{"formula": "TaMoN2", "sg": "P321", "xc": "r2SCAN+SOC", "volume [Å³ per atom]": 11.1}
{"formula": "trigonal LaY₂NC₂", "sg": "P-3m1", "case": "(0001)-plane biaxial strain: -2%", "xc": "r2SCAN-L", "volume [Å³ per atom]": 16.5}
{"formula": "rhombohedral Ga₄AlNAs₄", "sg": "R3m", "xc": "HSE", "volume [Å³ per atom]": 20.5}
{"formula": "triclinic MgSb₂F₁₂", "sg": "P-1", "xc": "vdW-DF2", "volume [Å³ per atom]": 13.8}
{"formula": "Er2O2S", "sg": "P-3m1", "xc": "SevenNet-0 (machine-learned potential)", "volume [Å³ per atom]": 16.1}
{"formula": "orthorhombic InGaPAs", "sg": "P222₁", "xc": "r²SCAN", "volume [Å³ per atom]": 24.2}
{"formula": "2H-WSe₂", "case": "(0001)-plane biaxial strain: +3%", "xc": "optB88-vdW", "volume [Å³ per atom]": 22.5, "measured": "unstrained WSe2 (P63/mmc): volume 20.15 Å³/atom (diffraction)"}
{"formula": "rhombohedral Ge₅C₃", "sg": "R3m", "xc": "GFN1-xTB (tight binding)", "volume [Å³ per atom]": 16.1}
{"formula": "monoclinic La₃AsPSe", "sg": "C2/c", "xc": "GGA-PBEsol", "volume [Å³ per atom]": 27.5}
{"formula": "trigonal Mg₃Sb₂", "sg": "P-3m1", "case": "+1.5% uniaxial deformation along [0001]", "xc": "r²SCAN", "volume [Å³ per atom]": 26.4, "measured": "unstrained Mg3Sb2 (P-3m1): volume 26.18 Å³/atom (diffraction)"}
{"formula": "tetragonal Zn₅Se₄Te", "sg": "I-4m2", "case": "(100)-plane biaxial strain: +1%", "xc": "GGA-PBEsol", "volume [Å³ per atom]": 23.7}
{"formula": "NiSnF6", "sg": "R-3", "case": "at 2.5 GPa", "xc": "PBEsol+U", "volume [Å³ per atom]": 12.0, "measured": "NiSnF6 (R-3) at ambient pressure: volume 13.18 Å³/atom (diffraction)"}
{"formula": "monoclinic Ba₂Ca₂Ag₃AuBi₄", "sg": "Cm", "xc": "PET-OMat-S (machine-learned potential)", "volume [Å³ per atom]": 30.6}
{"formula": "rhombohedral NiB₄", "sg": "R-3m", "case": "(0001)-plane biaxial strain: +1%", "xc": "MACE-MPA-0 (machine-learned potential)", "volume [Å³ per atom]": 7.5}
{"formula": "tetragonal TaZn₃", "sg": "P4/mmm", "xc": "HSE", "volume [Å³ per atom]": 15.2}
{"formula": "orthorhombic TiNbCu₃Al", "sg": "Amm2", "xc": "HSE12s", "volume [Å³ per atom]": 14.3}